r2SCAN meta-GGA predicts that ordered InP0.5Sb0.5 (P3m1) (P3m1 order with 38% unlike pairs) has an atomic volume of 30.3 Å3/atom.
GFN1-xTB (tight binding) gives a sheet of NbWS2Se2 a density of states within about 0.2 eV of the Fermi energy of 0.743 states/eV per atom.
PET-OMAD-S (machine-learned potential) predicts that WTi2 (I4/mmm) (+1.5% biaxial strain in the (001) plane) has an atomic volume of 16.1 Å3/atom.
DFT-LDA gives Ta3VS10 (Pm) an average electron effective mass of 1.60 m_0.
DFT (PBEsol) gives BiInAsSb (R3m) (on the lattice of BiAlAsSb) an average nearest-neighbor distance of 2.870 Å and a mean distance d_avg of the 6 nearest atoms from the In site of 2.969 Å.
SevenNet-0 (machine-learned potential) predicts that ordered Ba0.5Ca0.5FCl (P4mm) (-1.6% uniaxial strain along [001]) has a strain energy of 0.641 meV/atom and a uniaxial stress (tension positive) of -0.616 GPa.
r2SCAN meta-GGA gives Sc3Co2Ge3 (Cmcm) a density of states within about 0.4 eV of the Fermi energy of 0.597 states/eV per atom.
DFT (PBEsol) gives TiTaAg2 (P2/m) (remark: doubtful: it includes the strain energy of another functional's geometry) a formation enthalpy of 0.22 eV atom⁻¹.
DFT (PBEsol) gives Sn3Ta3C4Ge2 (P3m1) (remark: doubtful: it includes the strain energy of another functional's geometry) a formation enthalpy of 0.52 eV atom⁻¹.
r2SCAN meta-GGA predicts that brannerite-type zinc metavanadate has an average electron effective mass of 1.75 m_0.
DFT (PBEsol) predicts that C15 SrRh2 has a formation enthalpy of -0.20 eV atom⁻¹.
DFT (PBEsol) predicts that MgVPCl (P4/mmm) (-2.25% biaxial strain in the (001) plane) has a total magnetic moment per atom of 0.00 μB per atom.
PBE+D3(BJ) gives Sn3SSe5 (P3m1) (-1.5% uniaxial strain along [0001]) an avg. transverse strain ε_T of 0.210 %.
DFT (PBE) gives In2Ga5As7 (R3m) (+1% biaxial strain in the (0001) plane) a strain energy of 1.795 meV/atom and an avg. in-plane stress (+ = tension) of 1.196 GPa.
MACE-MPA-0 (machine-learned potential) predicts that V3FeSi4 (R3) has a softest optical mode frequency at q = 0 (negative if unstable) of 121.2 cm^-1.
HSE06@PBE gives MgCdZn2Se4 (P3m1) a calculated minimum direct band gap of 1.967 eV.
SevenNet-0 (machine-learned potential) gives alpha-scandium (remark: without LO-TO splitting) a highest-frequency Γ mode without LO–TO splitting of 173 cm^-1. When Sc (P63/mmc) is measured, the highest zone-centre phonon is 230.5 cm⁻¹ (inelastic neutron scattering).
vdW-DF-cx gives SbBN2 (R3) a calculated minimum direct band gap of 2.445 eV.
LAK predicts that ordered Ge0.2Si0.8 (R3m) has a calculated minimum direct band gap of 1.966 eV.
r2SCAN meta-GGA predicts that Fe2Co3Ni3 (P4mm) has a total magnetic moment per atom of 1.64 μB per atom.
PET-MAD-S 1.6 (machine-learned potential) gives Cs4SnS4 (P-43m) a K_0 of 15 GPa.
r2SCAN meta-GGA gives body-centered cubic elemental tantalum an atomic volume of 18.2 Å3/atom. In the lab, Ta (Im-3m) shows a volume of 18.01 Å³/atom (diffraction).
DFT (PBEsol) predicts that Ba2LaNbO6 (C2/m) has an atomic volume of 15.8 Å3/atom. When Ba2LaNbO6 (C2/m) is measured, the volume is 16.10 Å³/atom (diffraction).
rev-vdW-DF2 gives CdI2-type iron dibromide (+0.5% uniaxial strain along [11-20]) a total magnetic moment per atom of 1.33 μB per atom. In experiments on unstrained FeBr2 (P-3m1), the saturation moment per atom is 1.416 μB (in a saturating field, 4.2 K, magnetization above the metamagnetic transition at 3.15 T).
PBE+D3(BJ) gives ordered InSe0.75S0.25 (P3m1) (-1.2% biaxial strain in the (0001) plane) an atomic volume of 28.1 Å3/atom.
SevenNet-l3i5 (machine-learned potential) predicts that bcc elemental iron (+3% biaxial strain in the (001) plane, other dimensions held) has a strain energy of 13.67 meV/atom and an avg. in-plane stress (+ = tension) of 6.305 GPa.
DFT (PBEsol) predicts that β-Sn (I41/amd) (-2.4% uniaxial strain along [110]) has an atomic volume of 27.2 Å3/atom. Measurements on unstrained Sn (I41/amd) find a volume of 27.06 Å³/atom (298 K, diffraction).
DFT (PBEsol) predicts that a sheet of vanadium(IV) selenide (remark: doubtful) has a density of states within about 0.2 eV of the Fermi energy of 0.567 states/eV per atom and a max. atomic spin moment m_s of 0.539 μ_B.
MS2 gives a sheet of CaH2O2 an IP of 5.13 eV.
DFT-LDA predicts that HfVCd (I4mm) has a density of states within about 0.2 eV of the Fermi energy of 1.014 states/eV per atom and an average Fermi velocity of 2.643 10⁵ m/s.
DFT-LDA gives Pb2TiSnO6 (Pmm2) an atomic volume of 12.7 Å3/atom.
r2SCAN meta-GGA predicts that FeZnGeO4 (Pnma) has a max. atomic spin moment m_s of 3.660 μ_B.